- LaAu3O4 (space group #223): r²SCAN DOS within ~0.4 eV of EF 0.298 states/eV per atom
- In6GaN2Sb5 (space group #160): GGA-PBEsol enthalpy of formation 0.24 eV/atom
- WNb2S6 (space group #187), at 2 GPa: DFT-LDA DOS within ~0.2 eV of EF 0.573 states/eV per atom
- PtAgCuAl (space group Pmmm), +2.25% shear strain between [010] and [100]: r²SCAN DOS within ~0.2 eV of EF 0.350 states/eV per atom, Fermi velocity averaged over the Fermi surface 7.543 10⁵ m/s, strain energy Es 2.260 meV per atom, shearing stress (τ) 2.196 GPa
- tetragonal strontium titanium oxide, -1% biaxial strain in the (001) plane: LAK calculated energy gap 2.66 eV; vs observed: SrTiO3 (perovskite, I4/mcm): band gap 3.25 eV (single crystal, 8 K, time-gated photoluminescence)
- Al2TeS4 (space group C2/m), +3% shear strain between [010] and [100]: r2SCAN+D3(BJ) mh* (harmonic average over directions) 0.923 m0, strain energy Es 0.452 meV per atom, shearing stress (τ) 0.205 GPa
- Rh3Co4Ni (space group #25): GGA-PBEsol enthalpy of formation 0.06 eV/atom
- octafluoronaphthalene (C10F8), +1.6% uniaxial strain along [010]: HISS (remark: doubtful: the k-points may have missed a band edge, or a crossing of bands) me* 7.42 m0
- GaAl3B2N6 (space group P3m1): WC (remark: doubtful) me* 0.41 m0
- TaNbAu8 (space group #83): HSE DOS within ~0.2 eV of EF 0.573 states/eV per atom
- Cu3AuS2 (space group #155), +3% uniaxial strain along [0001]: HSE calculated smallest direct gap 1.960 eV
- CoNi2Al (space group P4/mmm), on the lattice of CoNi2Ga: PBEsol+DMFT largest screened d-shell local moment in the paramagnetic phase 0.770 Bohr magnetons, maximum instantaneous local moment of a d shell 1.526 Bohr magnetons, ratio of the quasiparticle effective mass to the band mass 2.012
- SrCu2O2 (space group #141), +2.25% uniaxial strain along [110]: GLLB-SC me* 1.05 m0
- Ca2Al3Ga5 (space group #38), +3% biaxial strain in the (010) plane: DFT-LDA DOS within ~0.2 eV of EF 0.241 states/eV per atom
- AuTaF6 (space group P42/mcm): SG4 calculated smallest direct gap 1.693 eV
- Rb2PdH6 (space group #225), +0.5% biaxial strain in the (001) plane: LDA+SOC (remark: doubtful) mh* (harmonic average over directions) 1.944 m0